According to HSE06, Ag₂AuIn (P4/mmm) (remark: without LO-TO splitting) has a highest Γ-point phonon frequency of 143 cm⁻¹. At the PET-OMat-S (machine-learned potential) level, Nb2Cr3Mo (R-3m) (+0.5% biaxial strain in the (0001) plane) (remark: without LO-TO splitting) shows a highest Γ-point phonon frequency of 375 cm⁻¹. At the PBEsol level, Ce₂N₂Se (P3̄m1) ((0001)-plane biaxial strain: -3%) (remark: without LO-TO splitting) shows a highest Γ-point phonon frequency of 448 cm⁻¹. At the HSE06 level, Ca₃N₂ (P3̄m1) ((101̄0)-plane biaxial strain: +1.2%) (remark: without LO-TO splitting) shows a highest Γ-point phonon frequency of 427 cm⁻¹. According to r²SCAN+D3(BJ)-ATM, Ca₃AlO₄F (I4/mcm) (lattice fixed to that of Sr₃AlO₄F) (remark: without LO-TO splitting) has a highest Γ-point phonon frequency of 703 cm⁻¹. According to HSE06+D3(BJ), AgAsCO (P2₁/m) (remark: without LO-TO splitting) has a highest Γ-point phonon frequency of 2006 cm⁻¹. At the PBEsol level, ZrCoNiZn (F4̄3m) (remark: without LO-TO splitting) shows a highest Γ-point phonon frequency of 233 cm⁻¹. According to PBEsol, VMo₂N₃ (R32) (remark: without LO-TO splitting) has a highest Γ-point phonon frequency of 610 cm⁻¹. According to PBEsol, α-Mg₂C₃ (+4.5% shear deformation between [001] and [010]) (remark: without LO-TO splitting) has a highest Γ-point phonon frequency of 1745 cm⁻¹. According to PET-OMat-S (machine-learned potential), SrSnSeO₆ (P312) (lattice fixed to that of SrSnTeO₆) (remark: without LO-TO splitting) has a highest Γ-point phonon frequency of 609 cm⁻¹. According to bond-order (force field), SC16 GaAs (Pa-3) (+2.25% biaxial strain in the (111) plane, other dimensions held) (remark: without LO-TO splitting) has a highest Γ-point phonon frequency of 292 cm⁻¹. Experimentally, unstrained GaAs (F-43m) has a highest zone-centre phonon of 269 cm⁻¹ (far-infrared ellipsometry). According to PET-OMat-S (machine-learned potential), CoAlGe (P4/nmm) ((110)-plane biaxial strain: +2%) (remark: without LO-TO splitting) has a highest Γ-point phonon frequency of 320 cm⁻¹. At the PBEsol level, MgZrO₃ (Imma) (remark: without LO-TO splitting) shows a highest Γ-point phonon frequency of 779 cm⁻¹. According to HISS, ScInY₂N₄ (C2/m) (remark: without LO-TO splitting) has a highest Γ-point phonon frequency of 622 cm⁻¹. According to PBEsol, Pb₃Sn₃S₄Se₂ (P3m1) (uniaxial [0001] strain of +2%) (remark: without LO-TO splitting) has a highest Γ-point phonon frequency of 230 cm⁻¹. At the r2SCAN level, AlTlSb₂ (I4̄2d) (lattice fixed to that of AlTlBi₂) (remark: without LO-TO splitting) shows a highest Γ-point phonon frequency of 267 cm⁻¹. At the PBEsol level, HfIn2 (P4/mmm) (remark: without LO-TO splitting) shows a highest Γ-point phonon frequency of 159 cm⁻¹. At the HISS level, ordered PbGe₀.₅Sn₀.₅ (R3̄m) (remark: without LO-TO splitting) shows a highest Γ-point phonon frequency of 248 cm⁻¹. According to PET-OMat-S (machine-learned potential), ordered Sr₀.₅Ca₀.₅S (R3̄m) (remark: without LO-TO splitting) has a highest Γ-point phonon frequency of 255 cm⁻¹. At the HSE06 level, LiZn₂ScSe₄ (I4̄2m) (pressurized to 1.5 GPa) (remark: without LO-TO splitting) shows a highest Γ-point phonon frequency of 369 cm⁻¹. At the LDA level, Ti₂AlN (P6₃/mmc) ((0001)-plane biaxial strain: +1%) (remark: without LO-TO splitting) shows a highest Γ-point phonon frequency of 621 cm⁻¹. At the r2SCAN level, Sc3YO6 (P3m1) (remark: without LO-TO splitting) shows a highest Γ-point phonon frequency of 624 cm⁻¹. At the r²SCAN+D3(BJ) level, orthorhombic SiS₂ (Ibam) (remark: without LO-TO splitting) shows a highest Γ-point phonon frequency of 626 cm⁻¹. In experiments on it, the highest zone-centre phonon is 630 cm⁻¹ (bulk chain structure of edge-sharing tetrahedra, Raman). According to r2SCAN, GaAl2BP4 (R3m) (remark: without LO-TO splitting) has a highest Γ-point phonon frequency of 725 cm⁻¹. At the r2SCAN level, Ca₄BiTe₂Br (I4/mmm) (pressurized to 0.5 GPa) (remark: without LO-TO splitting) shows a highest Γ-point phonon frequency of 183 cm⁻¹. At the PBEsol level, MnBeZn2O4 (I-42m) (on the lattice of MgBeZn2O4) (remark: without LO-TO splitting) shows a highest Γ-point phonon frequency of 680 cm⁻¹. According to PBEsol, W2Co3Al (Cmmm) (remark: without LO-TO splitting) has a highest Γ-point phonon frequency of 435 cm⁻¹. According to r2SCAN, SrMg2SbBi (P3m1) (remark: without LO-TO splitting) has a highest Γ-point phonon frequency of 240 cm⁻¹. According to r2SCAN, BaB₂SnO₆ (R3̄) (under biaxial strain of -1.5% in the (0001) plane, other dimensions fixed) (remark: without LO-TO splitting) has a highest Γ-point phonon frequency of 1270 cm⁻¹. According to PBEsol, YScIrNi (F4̄3m) (remark: without LO-TO splitting) has a highest Γ-point phonon frequency of 233 cm⁻¹. At the r2SCAN level, ordered Nb₀.₅Ta₀.₅Mo₂ (Cmmm) (remark: without LO-TO splitting) shows a highest Γ-point phonon frequency of 275 cm⁻¹. At the SevenNet-l3i5 (machine-learned potential) level, Ba₂PdO₄ (Cmmm) (remark: without LO-TO splitting) shows a highest Γ-point phonon frequency of 445 cm⁻¹.